First-principles data

ordered Bi2Zr0.75Ti1.25O7 (space group No. 1), (-112) face | DFT-r2SCAN | specific surface energy: 0.8 J m-2
AlGeO3 (space group No. 12) | DFT-HSE06 | optical dielectric constant: 3.44 | min ω_opt(Γ): 144 cm^-1 | maximum phonon frequency ω_max at Γ (with NAC): 899 cm^-1
AlZn3SbTe3 (space group No. 31) | DFT-r2SCAN | formation energy per atom: -0.5 eV atom⁻¹
Al3Li4Te6I (space group No. 146), temperature: 300 | DFT-HSE06 | lattice thermal conductivity along the c axis at 300 K (BTE, HSE06): 4.41 W/(m K)
NiF2 (space group Pbcn), (110) surface | DFT-r2SCAN | specific surface energy: 0.7 J m-2
FeLa2NaO6 (space group No. 14) | r²SCAN+U | shear modulus: 58 GPa | E: 147 GPa
cubic perovskite BaRuO3 (space group Pm-3m), (100) surface | DFT-r2SCAN | specific surface energy: 1.1 J m-2
alpha-quartz germanium(IV) oxide (space group No. 152) | DFT-r2SCAN | lattice thermal conductivity κ_a at 300 K from r2SCAN BTE calculations: 4.91 W/(m K) | κ_L along b at 300 K (r2SCAN, phonon BTE): 4.91 W/(m K) | phonon thermal conductivity along the c axis at 300 K from r2SCAN Boltzmann transport calculations: 10.60 W/(m K) | Λ_50 at 300 K (phonon BTE, r2SCAN): 32.5 nm | r2SCAN-BTE orientationally averaged lattice thermal conductivity at 300 K in the isotopically pure limit: 6.90 W/(m K) | fractional four-phonon contribution to the inverse lifetime of heat-carrying phonons at 300 K from Boltzmann transport theory at the r2SCAN level: 26.0 %; vs expt.: GeO2 (P42/mnm): thermal conductivity = 52.9 W/(m K) (film, 1100 nm, along c, 300 K, time-domain thermoreflectance)